{"compound": "ordered Cd0.8Zn0.2S", "space_group": "No. 44", "method": "PET-MAD-S 1.6 (machine-learned potential)", "volume per atom [Å^3/atom]": 24}
{"compound": "Sr2HfPbO6", "space_group": "No. 225", "method": "MACE-MPA-0 (machine-learned potential)", "lowest ω_opt(Γ) (< 0 if imaginary) [cm⁻¹]": -185.6}
{"compound": "SnZnO2", "space_group": "P4mm", "system": "at 4 GPa", "method": "PBE+D3(BJ)", "lattice parameter a [Å]": 3.860, "unit cell dimension c [Å]": 15.40, "density [g/cc]": 6.255, "mean nearest-neighbor separation [Å]": 2.092, "d_min(Zn–first shell) [Å]": 1.991, "longest Zn bond length in the first coordination shell [Å]": 2.021}
{"compound": "PtZrTiS6", "system": "sheet", "method": "DFT-PBE", "VBM depth below vacuum [eV]": 6.1}
{"compound": "Li3NbS4", "space_group": "No. 215", "system": "under biaxial strain of +2.25% in the (001) plane", "method": "HSE06@PBE", "calculated Eg (direct) [eV]": 4.346}
{"compound": "BeCd3Zn2S6", "space_group": "P3m1", "method": "DFT-PBEsol", "volume per atom [Å^3/atom]": 21}
{"compound": "octalithium silicate", "space_group": "No. 185", "method": "DFT-PBEsol", "volume per atom [Å^3/atom]": 9, "experiment": "volume 9.03 Å³/atom (diffraction)"}
{"compound": "hexagonal diamond Si", "space_group": "P63/mmc", "system": "+2.4% biaxial strain in the (0001) plane", "method": "DFT-PBEsol", "volume per atom [Å^3/atom]": 21, "experiment": "unstrained Si (Fd-3m): volume 20.02 Å³/atom (298 K, diffraction)"}
{"compound": "CdZn5S6", "space_group": "No. 156", "system": "under biaxial strain of +3% in the (0001) plane", "method": "DFT-PBE", "electron effective mass [m0]": 0.15}
{"compound": "HgZrH6", "space_group": "No. 166", "method": "DFT-PBEsol", "remark": "doubtful", "mean nearest-neighbor separation [Å]": 2.012}
{"compound": "ScHf3", "space_group": "P63/mmc", "system": "-0.8% uniaxial strain along [0001]", "method": "DFT-PBE", "lattice parameter a [Å]": 6.450, "unit cell dimension c [Å]": 5.006, "density [g/cc]": 10.69, "mean nearest-neighbor separation [Å]": 3.119, "d_min(Sc–first shell) [Å]": 3.121, "longest Sc bond length in the first coordination shell [Å]": 3.225}
{"compound": "Ag2Cu7Sn2Sb", "space_group": "No. 156", "method": "r2SCAN+D3(BJ)", "N(E) within ~0.4 eV of EF [states/eV per atom]": 0.223}
{"compound": "GeSi2O6", "space_group": "No. 5", "system": "[100], [010] shear strain component = +3%", "method": "DFT-PBE", "electron effective mass [m0]": 0.54}
{"compound": "TaRuCo2", "space_group": "No. 123", "method": "DFT-PBE", "lowest ω_opt(Γ) (< 0 if imaginary) [cm⁻¹]": 134.6}
{"compound": "wurtzite gallium(III) phosphide", "space_group": "No. 186", "method": "DFT-PBE", "lowest ω_opt(Γ) (< 0 if imaginary) [cm⁻¹]": 77.06}
{"compound": "ScBN2", "space_group": "No. 156", "method": "PET-OMat-S (machine-learned potential)", "lowest ω_opt(Γ) (< 0 if imaginary) [cm⁻¹]": -53.29}
{"compound": "CaMn2P2", "space_group": "No. 164", "system": "AFM stacking of FM (11-20) layers", "method": "DFT-PBE", "N(E) within ~0.4 eV of EF [states/eV per atom]": 0.880, "max. atomic spin moment ms [Bohr magnetons]": 1.606}
{"compound": "beta-NaS", "space_group": "P63/mmc", "system": "+0.5% uniaxial strain along [0001]", "method": "DFT-r2SCAN", "calculated VBM–CBM gap [eV]": 1.5}
{"compound": "In2VPO8", "space_group": "No. 38", "system": "+3.6% (001) biaxial strain, out-of-plane dimension fixed", "method": "DFT-r2SCAN", "mean nearest-neighbor separation [Å]": 1.705, "d_min(In–first shell) [Å]": 2.078, "longest In bond length in the first coordination shell [Å]": 2.365}
{"compound": "Cu3Au-type Pt3In", "method": "DFT-PBE", "bulk modulus B0 [GPa]": 198}
{"compound": "ZrV2N3", "space_group": "P-3m1", "method": "PET-OMAD-S (machine-learned potential)", "formation enthalpy [eV atom⁻¹]": -1.4}
{"compound": "Nb6BiSb", "space_group": "No. 200", "system": "under biaxial strain of -1% in the (001) plane", "method": "DFT-PBE", "calculated VBM–CBM gap [eV]": 0.0}
{"compound": "cubic zirconium mononitride", "system": "under biaxial strain of +2% in the (001) plane", "method": "vdW-DF-cx", "N(E) within ~0.2 eV of EF [states/eV per atom]": 0.343, "Fermi velocity averaged over the Fermi surface [10⁵ m/s]": 9.819, "E_strain [meV per atom]": 17.82, "half-trace of the in-plane stress tensor (compression negative) [GPa]": 11.50}
{"compound": "Sr2HfNbO6", "space_group": "No. 123", "method": "SevenNet-0 (machine-learned potential)", "volume per atom [Å^3/atom]": 14}